Ba4SeS3 (Pm-3m) was studied in GGA-PBEsol, where its E$_{form}$ equals -2.11 eV/atom.
CdBeSSe (P3m1) was studied in GGA-PBEsol, where its E$_{form}$ equals -0.68 eV/atom.
Within DFT-LDA, L12 YPt3 (Pm-3m) is found to have an E$_{form}$ of -1.02 eV/atom. Experimentally, it has a formation enthalpy of -347.6 kJ/mol (direct synthesis calorimetry).
CuInS$_{2}$ (#166) was studied in GGA-PBEsol, where its E$_{form}$ equals -0.38 eV/atom. When CuInS2 (I-42d) is measured, the formation enthalpy is -221.7 kJ/mol.